## perovskite compound SrTiO3, (001) film clamped to the lattice of BaSnO3, space group Ima2, pseudocubic axes a ≤ b
GGA-PBEsol results
remark: not checked against measurements
a-axis length: 4.122 Å
b: 4.122 Å
cell parameter along the c axis: 3.731 Å
cell volume per formula unit: 63.39 Å^3
average cation–anion–cation bond angle between linked octahedra: 162.7 deg

## tetragonal hafnium dihydride
r²SCAN results
cell length a: 3.466 Å
unit-cell edge length c: 4.306 Å
experiment: a = 3.478, c = 4.361 Å (diffraction)

## zinc-doped Hf0.5Zr0.5O2 in the polar Pca2_1 phase, Zn on 3.12% of cation sites with compensating V_O on 1.56% of O sites, (001) growth plane, +2% biaxial strain, disorder represented by a single quasi-random Zr16Hf15ZnO63 supercell
r²SCAN results
remark: not checked against measurements
cell length a: 5.366 Å
lattice parameter b: 5.150 Å
unit-cell edge c: 5.036 Å

## aluminum-doped Hf0.5Zr0.5O2 in the polar Pca2_1 phase, Al on 6.25% of cation sites with compensating V_O on 1.56% of O sites, (001) growth plane, -1% biaxial strain, disorder represented by a single quasi-random Hf15Zr15Al2O63 supercell
r²SCAN results
remark: not checked against measurements
cell length a: 5.208 Å
lattice parameter b: 4.980 Å
unit-cell edge c: 5.094 Å